Eu2SF2 in P-3m1 | r2SCAN+U, with Eu²⁺ and U = 5 eV | position of the lowest unoccupied 4f level (r2SCAN+U): 11.8 eV | top of the occupied 4f states (r2SCAN+U): 1.4 eV
KNiO in I4/mmm | r2SCAN meta-GGA | site magnetic moment (max.): 0.85 μB | volume magnetization μ_0M: 0.20 T | energy by which FM order is favored over the best competing order: -2 meV per magnetic atom
TiVO4 in Cmc21 | r2SCAN+rVV10 | formation energy per atom: -2.98 eV atom⁻¹
La2Mn2I in P63/mmc | r2SCAN meta-GGA | volume per atom: 29.3 A^3/atom
FeTeSe in P213 | r2SCAN meta-GGA | crystallographic density D_x: 6.54 g/cm³ | decomposition energy (negative if stable): 134 meV per atom | cohesion energy: 3.29 eV atom⁻¹
Na3CrCl5 in Cmmm | r2SCAN+U+rVV10 | crystallographic density D_x: 2.33 g/cm³ | decomposition energy (negative if stable): 98 meV per atom
K2NiF4-type Rb2MgF4 | r2SCAN meta-GGA | crystallographic density D_x: 3.98 g/cm³ | decomposition energy (negative if stable): -18 meV per atom | cohesion energy: 4.33 eV atom⁻¹
barium hexafluoroplumbate(IV) in R-3m | PBE0 | formation energy per atom: -2.81 eV atom⁻¹
HfB4 in P4/mbm | DFT (PBE) | net magnetic moment μ: 0.00 Bohr magnetons per atom
BaHfS3 in Pnma | r2SCAN meta-GGA | formation energy per atom: -2.14 eV atom⁻¹
lutetium oxysulphide in P-3m1 | HSE06 hybrid DFT | calculated energy band gap: 4.20 eV; vs measured: band gap = 4.48 eV (powder, diffuse reflectance)
PbAl2S4 in I422, non-spin-polarized | r2SCAN+rVV10 | formation energy per atom: -1.10 eV atom⁻¹
NaErP2S6 in P-1 | HSE06, on r2SCAN's cells (remark: 4f levels left out) | rate of change of the HSE06 band gap with pressure: -17.8 meV per GPa | volume deformation potential a_V of the HSE06 bandgap: 0.52 eV
Na2TlBi in Fm-3m | HSE06 with spin-orbit coupling | calculated energy band gap: 0.00 eV
Ca2FeNbO6 in R3 | PBE+U | crystallographic density D_x: 4.39 g/cm³
CsCu2GaSe3 in Ama2 | r2SCAN+rVV10 | volume per atom: 23.8 A^3/atom
KNa5O3 in Imm2 | HSE06 hybrid DFT | net magnetic moment μ: 0.00 Bohr magnetons per atom
Tm(OH)3 in Pna21 | optB86b-vdW (remark: 4f moments left out) | net magnetic moment μ: 0.00 Bohr magnetons per atom
MnCoGe in P4/nmm | r2SCAN meta-GGA | volume per atom: 13.6 A^3/atom
RbBa2Nb3O10 in Amm2 | r2SCAN meta-GGA | calculated energy band gap: 1.12 eV
dipotassium diselenide in P-62m | r2SCAN+rVV10 | formation energy per atom: -1.11 eV atom⁻¹
CuZn(OH)2F2 in Fdd2 | r2SCAN+rVV10 | volume per atom: 8.7 A^3/atom
Ba2MnSbO6 in I4/mmm | r2SCAN+U | site magnetic moment (max.): 3.39 μB | volume magnetization μ_0M: 0.35 T | energy by which FM order is favored over the best competing order: 13 meV per magnetic atom
SbBO3 in R3c | r2SCAN+D4 | crystallographic density D_x: 4.65 g/cm³ | decomposition energy (negative if stable): 78 meV per atom
Ti2BN in Cmcm | r2SCAN meta-GGA | net magnetic moment μ: 0.00 Bohr magnetons per atom
HgAs2O6 in P-31m | r2SCANh | volume per atom: 11.4 A^3/atom; vs measured: volume = 11.28 Å³/atom (293 K, diffraction)
Li11Be2N5 in R3m | r2SCAN meta-GGA | net magnetic moment μ: 0.00 Bohr magnetons per atom
Li5Fe4O9 in C2/m | r2SCAN+U | formation energy per atom: -1.84 eV atom⁻¹
TlScSe2 in R-3m | HSEsol | calculated direct band gap: 1.85 eV | crystallographic density D_x: 6.72 g/cm³ | decomposition energy (negative if stable): -36 meV per atom
AlSbBr6 in C2/m | r2SCAN+D4 | formation energy per atom: -0.95 eV atom⁻¹
NaNbO2F2 in P21/c | an optimally tuned hybrid (PBE-based) | tuned fraction of short-range exact exchange: 23.1 % | WF spread Ω for the orbital used to tune the hybrid: 1.12 Å²
Ra4Sr2Bi2O11 in C2 | r2SCAN meta-GGA | crystallographic density D_x: 7.99 g/cm³ | cohesion energy: 4.64 eV atom⁻¹